{"formula": "Sc4NiPt3Cu4Sn4", "sg": "P-43m", "xc": "r²SCAN", "a-axis length [angstrom]": 6.436, "theoretical density [g/cc]": 9.673, "average distance from each atom to its closest neighbor [angstrom]": 2.754, "min. Sc–1NN distance [angstrom]": 2.759, "distance from scandium to the furthest atom in its first coordination sphere [angstrom]": 3.279}
{"formula": "Fe4WTi5", "sg": "P4/mmm", "case": "external pressure of 4 GPa", "xc": "MACE-MPA-0 (machine-learned potential)", "atomic volume [Å^3/atom]": 13.3}
{"formula": "In4C3", "sg": "R-3m", "xc": "SOGGA", "E_f [eV per atom]": 1.00}
{"formula": "Ta3ZrC4", "sg": "C2/m", "case": "-0.8% [100] uniaxial strain", "xc": "PET-OMAD-S (machine-learned potential)", "atomic volume [Å^3/atom]": 11.3}
{"formula": "MgTa2S4", "sg": "Pnnm", "xc": "LDA", "theoretical minimum direct band gap [eV]": 0.830}
{"formula": "Co6Mo7", "sg": "R-3m", "case": "+4.5% [1-100] uniaxial strain", "xc": "GGA-PBEsol", "DOS within ~0.4 eV of E_F [states/eV per atom]": 1.065, "energy relative to the unstrained structure [meV atom⁻¹]": 24.17, "uniaxial normal stress (compression negative) [GPa]": 13.81}
{"formula": "Mo2N", "sg": "P42/mnm", "xc": "HSE06", "remark": "doubtful: it includes the strain energy of another functional's geometry", "E_f [eV per atom]": -0.16, "measured": "Mo2N (I41/amd): formation enthalpy = -81.9 kJ/mol (at 298 K, by combustion calorimetry)"}
{"formula": "Rh6Ru2Cr", "sg": "C2/m", "case": "ε_biax = +2.4% in the (001) plane, all other strains zero", "xc": "r²SCAN", "average distance from each atom to its closest neighbor [angstrom]": 2.625, "min. Rh–1NN distance [angstrom]": 2.598, "distance from rhodium to the furthest atom in its first coordination sphere [angstrom]": 2.956}
{"formula": "SnNi2PtSc4", "sg": "R-3m", "xc": "GGA-PBEsol", "K_0 [GPa]": 115}
{"formula": "MgSiB4", "sg": "Cmmm", "xc": "GGA-PBEsol", "atomic volume [Å^3/atom]": 8.9}
{"formula": "perovskite LuLaO3", "xc": "sX-LDA", "theoretical minimum direct band gap [eV]": 6.320, "measured": "optical gap = 5.6 eV (perovskite)"}
{"formula": "Sn4Ge5Si5", "sg": "R3m", "case": "-2% biaxial strain parallel to (0001)", "xc": "GGA-PBEsol", "atomic volume [Å^3/atom]": 24.2}